| Formula | Symmetry | System | Functional | Remark | Result | experiment |
|---|---|---|---|---|---|---|
| AlV4 | I4/m, No. 87 | - | DFT-r2SCAN | - | largest atomic moment 1.77 μB; magnetisation 0.00 T; size of the spin polarisation at Fermi level 0.0 %; lead of parallel spins over the best other order -142.3 meV per magnetic atom | - |
| ZnRb2SiS4 | C2, No. 5 | - | DFT-HSE06 | - | net magnetic moment 0.00 μB per atom | - |
| U3O8 | Ama2 | - | r²SCAN+U | - | net magnetic moment 0.00 μB per atom | - |
| SnZrF6 | P2/c, No. 13 | - | r²SCAN+rVV10 | - | density 5.01 g/cm³; energy above competing phases -6 meV/atom; cohesive energy 5.32 eV/atom | SnZrF6 (phase not stated): density = 4.21 g/cm³ (298 K) |
| FeOCl-type TiOCl | Pmmn | - | DFT-HSE06 | - | calculated band gap 2.37 eV | optical gap = 2.0 eV (at an unstated temperature, by optical spectroscopy) |
| VLi2O3 | C2/m, No. 12 | - | r²SCAN+U | - | formation energy -2.46 eV per atom | - |
| NdTiO2N | Pnma | - | DFT-PBE | 4f levels left out | calculated band gap 0.86 eV | - |
| Pt2LaSi2 | P4/nmm, No. 129 | - | DFT-PBE | - | net magnetic moment 0.00 μB per atom | - |
| AlInAu2Th2 | P-4m2, No. 115 | - | PBEsol, fully quasi-harmonic | - | mean linear thermal expansion at 300 K in the full quasi-harmonic approximation by PBEsol 8.8 10⁻⁶/K | - |
| ScPd2Ge | Pnma | - | DFT-r2SCAN | - | density 8.19 g/cm³; cohesive energy 4.87 eV/atom; states at Fermi level 0.37 per eV per atom | - |
| Nb7Hf2B2C9 | Cmmm, No. 65 | no spin | DFT-r2SCAN | - | formation energy -0.63 eV per atom | - |
| Na2Ca(SO4)2 | C2/c | - | r²SCAN0 | - | volume 12.4 Å³ per atom | volume = 12.88 Å³/atom (diffraction) |